Simulation summary

At the LDA level, LiLaCdSb₂ (lithium lanthanum cadmium antimonide) (space group Pmmm) shows a calculated band-gap energy of 0.00 eV.
According to TPSS, MnPtS₂ (manganese platinum sulfide) (space group C2/m) has a calculated band-gap energy of 0.29 eV.
According to PBE0, lead(II) titanate (PbTiO₃) (space group Amm2) ((001)-plane biaxial strain: +2%) has a calculated band-gap energy of 4.23 eV.
According to PBE0@PBE, ordered In₀.₆₂₅Al₀.₃₇₅P₀.₈₇₅As₀.₁₂₅ (space group Cm) ((001)-plane biaxial strain: +1.5%) has a calculated band-gap energy of 2.59 eV.
At the HSE06@PBE level, willemite-II Si3N4 (space group I-43d) (+2% biaxial strain in the (001) plane) shows a calculated band-gap energy of 5.31 eV. Experimentally, unstrained Si3N4 (amorphous) has a band gap of 5.0 eV (stoichiometric).
According to HSE06@PBE, h-BN (space group P63/mmc) (-1% biaxial strain in the (0001) plane) has a calculated band-gap energy of 4.89 eV. When unstrained BN (hexagonal, P63/mmc) is measured, the band gap is 5.95 eV (single crystal, direct, estimated from experiment).
According to HSE06, ordered Cd₀.₅Hg₀.₅Se (space group P-4m2) ((001)-plane biaxial strain: -0.5%) has a calculated band-gap energy of 0.56 eV.
According to PBE, W3MoGe3Si5 (space group Cm) has a calculated band-gap energy of 0.00 eV.
At the PBE level, FeNiB (space group Cm) shows a calculated band-gap energy of 0.00 eV.
At the GFN1-xTB (tight binding) level, zirconium(IV) selenide (ZrSe₂) (space group P4₂/nmc) shows a calculated band-gap energy of 0.45 eV. Experimentally, ZrSe2 (P-3m1) has a band gap of 1.18 eV.
According to HSE06@PBE, ordered Al₀.₅Ga₀.₅F₃ (space group R-3) ((0001)-plane biaxial strain: +1.5%) has a calculated band-gap energy of 7.97 eV.
According to HSE06@PBE, lead monoselenide (PbSe) (space group Cmcm) has a calculated band-gap energy of 1.24 eV. Experiment gives PbSe (Fm-3m) a band gap of 0.27 eV (approximate).
At the LAK level, GeAl₂HfO₆ (space group P4/mmm) shows a calculated band-gap energy of 2.54 eV.
According to PBE+D3(BJ), BAl₂N₃ (space group Immm) has a calculated band-gap energy of 2.30 eV.
At the PBEsol level, ordered In₀.₄Ga₀.₄Al₀.₂As (space group R3m) (uniaxially strained by +0.5% along [11-20]) shows a calculated band-gap energy of 0.00 eV.
According to LDA+U, tristrontium tellurate (Sr₃TeO₆) (space group R-3) has a calculated band-gap energy of 3.21 eV.
At the HSE06 level, KInP₂S₇ (space group C2) shows a calculated band-gap energy of 3.01 eV.
According to GW (G0W0 from PBE), cubic Li3Bi (space group Fm-3m) has a calculated band-gap energy of 0.83 eV. When it is measured, the band gap is 0.7 eV (thermal gap).
According to HSE06@PBE, ilmenite zinc tin trioxide has a calculated band-gap energy of 3.25 eV. Measurements on it find a band gap of 3.7 eV (powder, optical absorption).
According to PBE, GeSi2O6 (space group C2) (-1.2% uniaxial strain along [001]) has a calculated band-gap energy of 4.74 eV.
According to GFN1-xTB (tight binding), WSSe (space group P3m1) has a calculated band-gap energy of 0.75 eV. Experiment gives WSSe (P3m1) an optical gap of 1.9 eV (film, 1 layer, 0 K, photoluminescence).
According to PBEsol, K₂As₂SnS₆ (space group P-3) (+1.5% strain along [11-20], no Poisson relaxation) has a calculated band-gap energy of 1.16 eV. Experiment gives unstrained K2As2SnS6 (P-3) a band gap of 1.89 eV (powder, diffuse reflectance).
At the HSE06 level, tetragonal caesium perrhenate (space group I4₁/amd) shows a calculated band-gap energy of 5.49 eV.
At the GFN1-xTB (tight binding) level, SnGeSi₁₀ (space group Cm) ((010)-plane biaxial strain: -3.6%) shows a calculated band-gap energy of 0.00 eV.